DFT results

Calculations on Si$_{2}$GeSn (space group P$\bar{4}$m2) (+1% equibiaxial strain in (110), other strain components zero) with PBEsol (remark: doubtful: the gap is so narrow that the bands may be crossed or inverted) yield a computed smallest direct gap of 0.122 eV. With GFN1-xTB (tight binding), we obtain for GaAl$_{3}$P$_{2}$As$_{2}$ (space group Pm) (+2% equibiaxial strain in (001), other strain components zero) an energy relative to the unstrained structure of 8.221 meV atom⁻¹ and an average in-plane normal stress (+ tensile, − compressive) of 2.810 GPa. Calculations on a 2D sheet of W$_{3}$MoS$_{8}$ (uniaxially strained in-plane by +2%, normal to a shortest lattice vector) with PBEsol yield an energy relative to the unstrained structure of 4.710 meV atom⁻¹ and a uniaxial stress (tension positive) of 2.722 N/m. With PBE, we obtain for Mo an average DOS within approximately ±0.2 eV of the Fermi level of 0.642 states/eV per atom, an average Fermi velocity of 7.876 10⁵ m/s, a Hill shear modulus of 120.1 GPa, a Hill Young's modulus E$_{H}$ of 311.9 GPa, a C$_{11}$ of 462.9 GPa and a C$_{12}$ of 156.7 GPa. Measurements on Mo (Im-3m) find a shear modulus of 125 GPa (polycrystal, 293 K), a Young's modulus of 325 GPa (293 K), a C11 of 462 GPa (single crystal, 300 K) and a C12 of 176 GPa (bcc, single crystal, 298 K). Calculations on Cu3Pb (space group P-6m2) with MACE-MPA-0 (machine-learned potential) yield a frequency of the lowest Γ-point optical mode (negative values denote imaginary frequencies) of 82.78 cm-1. Calculations on AgBiPCl (space group Pmn2$_{1}$) (ε_[100] = +0.75%, uniaxial) with PBE+D3(BJ) yield a longest Bi bond length in the first coordination shell of 3.202 angstrom and an avg. transverse strain ε$_{T}$ of -0.249 %. Calculations on HfZrO$_{4}$ (space group P2$_{1}$) with PET-OMAD-S (machine-learned potential) yield an average volume per atom of 11 Å³/atom. Calculations on Cu3SSe2 (space group Cmcm) with PBE (remark: without LO-TO splitting) yield a top zone-centre optical mode of 289 cm-1. With HSE06@PBE, we obtain for layered Cs$_{3}$Sb$_{2}$I$_{9}$ (biaxially strained by +2.4% in the (0001) plane) a computed band-gap energy of 2.0 eV. When unstrained Cs3Sb2I9 (layered perovskite, P-3m1) is measured, the band gap is 2.05 eV. With Buckingham (force field), we obtain for TiO$_{2}$-B a relative energy E$_{rel}$ (reference: Pbca structure) of 95.04 meV atom⁻¹. Calculations on BaCd$_{2}$P$_{2}$ (space group P$\bar{3}$m1) (biaxially strained by -0.5% in the (11$\bar{2}$0) plane) with PBE yield a lattice constant a of 4.438 angstrom, a c lattice constant of 7.563 angstrom, a volumetric mass density of 5.439 g/cm^3, a nearest-neighbor distance averaged over all atoms of 2.793 angstrom, a shortest Ba–neighbor distance in the first coordination shell of 3.248 angstrom and a longest Ba bond length in the first coordination shell of 3.258 angstrom. Experimentally, unstrained BaCd2P2 (P-3m1) has a = 4.402 Å (powder, Guinier X-ray diffraction). With PBE, we obtain for NbW (space group Cmmm) (at 3 gigapascals) an average volume per atom of 17 Å³/atom.